DFT results

rhombohedral Sr2RuGa (R3m, No. 160) was studied in DFT (PBEsol), where its frequency of the lowest Γ-point optical mode (negative values denote imaginary frequencies) equals 74.59 cm-1, its basal-plane resistivity due to electron-phonon scattering at 300 K equals 28.51 μΩ cm, its c-axis electron-phonon resistivity at 300 K equals 39.32 μΩ cm, its dimensionless electron–phonon coupling λel-ph equals 0.403 and its 300 K electron mean free path equals 6.513 nm. Within B3LYP+SOC, tetragonal BeHgZn2S4 (I-42m, No. 121) is found to have a frequency of the lowest Γ-point optical mode (negative values denote imaginary frequencies) of 65.60 cm-1. Within r2SCAN+D3(BJ)-ATM, orthorhombic YGaAl2N4 (Pmm2, No. 25) (ε_[010] = +3.6%, uniaxial) (remark: without LO-TO splitting) is found to have a top zone-centre optical mode of 733 cm-1. RuIr3 (Pm-3m) was studied in LDA (VWN), where its theoretical energy band gap equals 0.00 eV. monoclinic Sc2AlInO6 (P2_1/c, No. 14) was studied in DFT (PBEsol), where its compression modulus equals 185 GPa. tetragonal W3As4 (I4/mmm, No. 139) was studied in r2SCAN meta-GGA (remark: without LO-TO splitting), where its top zone-centre optical mode equals 238 cm-1. Within BEEF-vdW, rhombohedral ordered InP0.2Sb0.8 (R3m, No. 160) is found to have an electronic DOS in a window of about ±0.2 eV centered on the Fermi energy of 0.059 states/eV per atom. Within DFT (PBEsol), tetragonal BaCrNiAs2 (I-4m2, No. 119) is found to have an electronic DOS in a window of about ±0.2 eV centered on the Fermi energy of 0.523 states/eV per atom, a spin polarization near the Fermi level of 52.02 %, an isotropic shear modulus μ (Hill approximation) of 42.13 GPa, a VRH-averaged elastic modulus E of 106.0 GPa, an elastic stiffness constant C11 of 135.9 GPa and an elastic stiffness constant C12 of 39.97 GPa. orthorhombic Sb2Te2Se (Immm, No. 71) was studied in DFT-LDA, where its formation energy per atom equals -0.07 eV per atom. Within BLYP, chalcopyrite Ga0.5Al0.5P is found to have an atomic volume of 21.7 Å3/atom. tetragonal ZrSnTe4 (I-4, No. 82) was studied in r2SCAN meta-GGA, where its frequency of the lowest Γ-point optical mode (negative values denote imaginary frequencies) equals 32.00 cm-1. Within r2SCAN meta-GGA, triclinic MgHgGe2As3P (P1, No. 1) is found to have a formation energy per atom of -0.19 eV per atom. NbZrCGe (P-6m2) was studied in HSE06 hybrid DFT, where its atomic volume equals 15.1 Å3/atom. Within DFT (PBEsol), Li3Rh6Si2Ge (Immm) is found to have an atomic volume of 12.0 Å3/atom. In2Ga2AsP2Sb (P2) was studied in SevenNet-l3i5 (machine-learned potential), where its atomic volume equals 26.5 Å3/atom. triclinic Cd2HgS2Se (P1, No. 1) was studied in HSE06 hybrid DFT, where its frequency of the lowest Γ-point optical mode (negative values denote imaginary frequencies) equals 26.76 cm-1. tetragonal ZrNi2Si2 (I4/mmm, No. 139) (-2.25% biaxial strain parallel to (110)) was studied in HSE06 hybrid DFT (remark: without LO-TO splitting), where its top zone-centre optical mode equals 512 cm-1. trigonal ordered ReS1.25Se0.75 (P3m1, No. 156) was studied in rVV10, where its frequency of the lowest Γ-point optical mode (negative values denote imaginary frequencies) equals 15.97 cm-1. 2H-WS2 (P63/mmc) (-1% uniaxial strain along [1-100]) was studied in TASK, where its theoretical minimum direct band gap equals 2.064 eV. As measured, unstrained WS2 (P63/mmc) has a smallest direct gap of 1.97 eV (spectroscopic ellipsometry). Within HSE06 hybrid DFT, orthorhombic ordered Ba0.5Sr0.5O2 (Cmmm, No. 65) is found to have a theoretical energy band gap of 4.23 eV. Within HSE06 hybrid DFT, tetragonal Pd2PtSn (P4/mmm, No. 123) (-1.5% biaxial strain parallel to (001)) is found to have a frequency of the lowest Γ-point optical mode (negative values denote imaginary frequencies) of 90.41 cm-1. Within r2SCAN meta-GGA, Cd4HgSeTe4 (I-4) (-1.2% uniaxial strain along [110]) is found to have a frequency of the lowest Γ-point optical mode (negative values denote imaginary frequencies) of 31.72 cm-1. Within DFT (PBEsol), tetragonal K2Rb2SSe (P4mm, No. 99) is found to have a conduction-band effective mass of 0.30 m_e. tetragonal Ta4Nb3V (P4/mmm, No. 123) was studied in DFT (PBEsol), where its elastic stiffness constant C33 equals 283.8 GPa, its elastic stiffness constant C44 equals 50.47 GPa, its isotropic Poisson ratio (VRH) equals 0.375, its aggregate compressional wave velocity VP equals 4.569 km/s, its S-wave velocity of the polycrystalline material equals 2.041 km/s and its Debye temperature ΘD from the average sound velocity equals 266.4 K. Within r2SCAN meta-GGA, trigonal Ga2AlAs3 (P3m1, No. 156) (+3.6% biaxial strain parallel to (0001), zero out-of-plane strain) (remark: without LO-TO splitting) is found to have a top zone-centre optical mode of 363 cm-1. Within r2SCAN meta-GGA, orthorhombic Ga2STe2 (Imm2, No. 44) (at p = 6 GPa) is found to have a frequency of the lowest Γ-point optical mode (negative values denote imaginary frequencies) of 63.19 cm-1, an average high-frequency dielectric constant of 8.951 and a zero-frequency electronic refractive index (directional average) of 2.992. tetragonal Cs2SbO3F (I4mm, No. 107) was studied in DFT (PBEsol), where its ε(0) equals 11.0. rhombohedral ordered GaSe0.5S0.5 (R3m, No. 160) (ε_[1-100] = +1%, uniaxial) was studied in TASK, where its theoretical energy band gap equals 2.25 eV. cubic Ti4Pt4Sn3Si (P-43m, No. 215) was studied in TM, where its hole eff. mass (directional harmonic avg.) equals 0.743 m_e and its energy relative to the composition-weighted average of TiPtSn and TiPtSi in their F-43m forms equals 13.91 meV/atom. Within SCAN, hexagonal Zr2CdZn6 (P6/mmm, No. 191) (remark: doubtful: it includes the strain energy of another functional's geometry) is found to have a formation energy per atom of -0.24 eV per atom. cubic ZnRh2Ga (Fm-3m, No. 225) was studied in HSE06 hybrid DFT, where its frequency of the lowest Γ-point optical mode (negative values denote imaginary frequencies) equals 198.0 cm-1. Within r2SCAN+D3(BJ), trigonal AcScWO6 (P312, No. 149) is found to have a frequency of the lowest Γ-point optical mode (negative values denote imaginary frequencies) of 83.66 cm-1, an average high-frequency dielectric constant of 4.189, a zero-frequency electronic refractive index (directional average) of 2.047 and a birefringence (ne − no) of -0.126.